We ran PBEsol on InGaB4 in Immm, No. 71 and found that its density of states within about 0.2 eV of the Fermi level is 0.210 states/eV per atom.

We ran B1WC on PbHgSe2 in I-42d (on the lattice of CdHgSe2) and found that its computed band gap is 1.54 eV.

We ran PBEsol on SrCrF4 in I4/mcm, No. 140 (magnetic ordering: ferromagnetic) and found that its computed band gap is 1.76 eV.

When C2As2F12N2Te4 in P2_1/c, No. 14 (pressurized to 0.5 GPa) is calculated with r²SCAN+D3(BJ), the computed band gap is 1.67 eV.

We ran MS1 on TiNb15 in Pm-3m, No. 221 ((110) plane strained biaxially by +1.6%) and found that its density of states within about 0.4 eV of the Fermi level is 1.419 states/eV per atom.

When GeC in P3m1, No. 156 (pressurized to 2 GPa) is calculated with HSE06, the computed band gap is 2.75 eV.

We ran TM on MoPt5 in P-62m, No. 189 and found that its formation energy is -0.17 eV per atom.

When BaSnScNbO6 in R3m, No. 160 is calculated with r²SCAN, the density is 5.814 g/cm³, the mean distance to the nearest neighbour is 2.114 Å, the lattice constant a is 5.784 Å, the lattice constant c is 14.49 Å and the mean distance from the Sn site to its 12 nearest neighbours is 2.873 Å.

We ran PBEsol on Ru2Co2Ag in I4mm, No. 107 (fixed Ru2Co2Cu cell) and found that its density of states within about 0.2 eV of the Fermi level is 1.230 states/eV per atom, its spin polarisation near the Fermi level is 4.51 %, its shear modulus (Hill average) is 150.3 GPa, its Young's modulus (Hill average) is 394.8 GPa, its elastic constant C11 is 568.0 GPa and its elastic constant C12 is 192.7 GPa.

When Pt2NiSi3 in R3m is calculated with PBEsol, the volume is 15.2 Å³ per atom.

When tetragonal Zn3P2 (ε_[001] = +1.2%, uniaxial) is calculated with r²SCAN, the mean electron effective mass is 0.20 electron masses.

When CaTeO3 in P2_1/c, No. 14 is calculated with MACE-MPA-0 (machine-learned potential), the volume is 16.2 Å³ per atom. Measurements on CaTeO3 (P-1) find a volume of 16.45 Å³/atom (275 K, diffraction).

When Zr3CrAl2C2 in P3m1, No. 156 is calculated with SevenNet-0 (machine-learned potential) (remark: without LO-TO splitting), the highest zone-center phonon frequency is 544 cm⁻¹.

We ran r²SCAN on Ag6TeO6 in R-3, No. 148 and found that its lattice constant a is 10.27 Å, its lattice constant c is 6.102 Å, its density is 7.788 g/cm³ and its mean distance to the nearest neighbour is 2.052 Å.

When Ti5NbCu6 in Immm is calculated with r²SCAN+SOC, the formation energy is -0.05 eV per atom.

We ran LDA on Sr2CoO2ClI in I4mm, No. 107 and found that its computed band gap is 0.00 eV.

We ran optPBE-vdW on NiPt2Cu4 in R3m, No. 160 and found that its density of states within about 0.2 eV of the Fermi level is 0.751 states/eV per atom, its spin polarisation near the Fermi level is -37.51 % and its largest spin moment on one atom is 0.541 μB.

We ran SCAN on Ba2SrZr2PbO9 in P-3m1, No. 164 (remark: doubtful: it includes the strain energy of another functional's geometry) and found that its formation energy is -3.08 eV per atom.

We ran HSE06@PBE on BeSiN2 in P3m1, No. 156 and found that its computed band gap is 4.29 eV.

We ran r²SCAN on Au8Ba2Bi3As in Pm, No. 6 (remark: doubtful: it includes the strain energy of another functional's geometry) and found that its formation energy is -0.29 eV per atom.

We ran PBEsol on Cu2SiS2Te in Imm2, No. 44 and found that its mean electron effective mass is 0.27 electron masses.

We ran HSE06 on SrYCuS2Se in Cmcm and found that its computed smallest direct gap is 2.286 eV.

We ran HSE06 on Ca4N2Se in Cmcm, No. 63 (pressurized to 5 GPa) and found that its computed band gap is 1.84 eV.

We ran r²SCAN+D3(BJ) on rutile VO2 and found that its volume is 9.6 Å³ per atom. When VO2 (P42/mnm) is measured, the volume is 9.77 Å³/atom (diffraction).

When Ir3PdCu2 in P4mm is calculated with SevenNet-l3i5 (machine-learned potential), the shear modulus (Hill average) is 65.50 GPa, the Young's modulus (Hill average) is 176.2 GPa, the elastic constant C11 is 315.6 GPa, the elastic constant C12 is 116.8 GPa, the elastic constant C13 is 166.4 GPa and the elastic constant C33 is 198.3 GPa.

We ran optPBE-vdW on Co5CuP in P4/mmm, No. 123 and found that its volume is 11.5 Å³ per atom.

When MgZnSiAl2 in I4mm (+3% uniaxial strain along [110]) is calculated with PBEsol, the reflectance at 589 nm is 69.20 %, the refractive index at 589 nm is 5.220, the extinction coefficient at 589 nm is 5.394, the refractive index at 193 nm is 0.295 and the extinction coefficient at 193 nm is 2.117.

We ran LDA on ScNbO4 in Cmmm, No. 65 (ε_[100] = +0.8%, uniaxial) and found that its volume is 11.6 Å³ per atom.

We ran SevenNet-0 (machine-learned potential) on Ti3Co3GeSi2 in P-6, No. 174 (ε_[0001] = +3%, uniaxial) and found that its volume is 13.3 Å³ per atom.

We ran rSCAN on Ca3MgGe6 in Pm (remark: doubtful: it includes the strain energy of another functional's geometry) and found that its formation energy is -0.27 eV per atom.

When Ba2Y2O4IBr in P4mm is calculated with r²SCAN, the computed smallest direct gap is 3.119 eV.

We ran HSE12s on cubic inverse perovskite Ca3GeO ((001) plane strained biaxially by +1%) and found that its onset of strong absorption (10 per μm) is 1.205 eV, its reflectance at 589 nm is 34.25 %, its refractive index at 589 nm is 3.343, its extinction coefficient at 589 nm is 1.215, its refractive index at 193 nm is 1.169 and its extinction coefficient at 193 nm is 1.469.